Computed values

Bi2Te3-type In2Te3 (R-3m, no. 166) | PBE+D3(BJ) | cell volume per atom 30.0 Å³/atom; vs expt.: In2Te3 (F-43m): volume = 35.18 Å³/atom (diffraction)
θ-Al2O3 | PBE | density ρ 3.507 g/cm3 | average nearest-neighbour interatomic distance 1.803 Å | lattice parameter a 11.94 Å | b-axis lattice constant 2.941 Å | unit cell dimension c 5.671 Å | lattice angle β of the conventional cell 104.0 degrees; vs expt.: density = 3.56 g/cm³ (θ, monoclinic), a = 11.86, c = 5.63 Å (powder, X-ray diffraction, on the paper's own axes)